{"compound": "RbCaAu2As2", "space_group": "P6_3/mmc", "method": "r2SCAN", "ρ [g/cc]": 7.07, "signed distance to the hull of all other phases (positive above) [meV/atom]": 20, "atomization energy per atom [eV atom⁻¹]": 3.31, "DOS(EF) [per eV per atom]": 0.28}
{"compound": "Sc2CS", "space_group": "R-3m", "method": "r2SCAN", "K0 [GPa]": 132}
{"compound": "LiNbO2F2", "space_group": "P21/c", "method": "HSE06", "calculated minimum vertical gap between the valence and conduction bands [eV]": 5.23, "calculated energy gap including spin-orbit interaction [eV]": 5.12}
{"compound": "MnOs2", "space_group": "Cmcm", "system": "(100) surface", "method": "r2SCAN", "E_surf [J m⁻²]": 3.0}
{"compound": "Y10HfN12", "space_group": "I4mm", "method": "PBEsol", "net magnetic moment μ [Bohr magnetons per atom]": 0.0}
{"compound": "Zr2TlO", "space_group": "P-3m1", "method": "r2SCAN", "net magnetic moment μ [Bohr magnetons per atom]": 0.0}
{"compound": "Cr2P (dichromium phosphide)", "space_group": "P2_1/m", "system": "(100) facet", "method": "r2SCAN", "WF [eV]": 4.6}
{"compound": "LiCuMgSiS4", "space_group": "P2_1", "method": "r2SCAN", "self-trapped hole (STH) binding energy [eV]": 0.04, "hole polaron level depth (ε_pol − E_VBM) [eV]": 0.21}
{"compound": "InGaAs2", "space_group": "Pna2_1", "method": "r2SCAN", "ΔEf [eV atom⁻¹]": -0.4}
{"compound": "Ge5Se4S", "space_group": "C2/m", "method": "HSEsol", "calculated Eg [eV]": 0.0}
{"compound": "Na2SrTeI2", "space_group": "Pmmn", "method": "r2SCAN+rVV10", "splitting between the lowest and next conduction bands at the conduction band minimum [eV]": 0.03, "smallest separation ΔE_min to the next band for near-edge hole states [eV]": 0.16, "mh* along the lightest direction [m_0]": 0.39, "splitting between the spin-up and spin-down valence band maxima [eV]": 0.00, "vertical energy spacing from the valence band edge to the next band below [eV]": 0.20}
{"compound": "Sr8Fe8O23", "space_group": "I4/mmm", "experimental value": "volume 11.79 Å³/atom (diffraction)", "method": "r2SCAN", "average volume per atom [Å³/atom]": 12}
{"compound": "Sb(SO4)F3", "space_group": "P2_13", "method": "r2SCAN+rVV10, averaged at 300 K", "remark": "or more", "avg. mh* [m_0]": 50.00}
{"compound": "Cr2CoB2", "space_group": "Cmmm", "method": "r2SCAN", "net magnetic moment μ [Bohr magnetons per atom]": 0.9}
{"compound": "TaBO4", "space_group": "I41/a", "method": "r2SCAN", "K0 [GPa]": 321}
{"compound": "Lu8Hf3Se18", "space_group": "Cm", "method": "r2SCAN+D4", "K0 [GPa]": 39}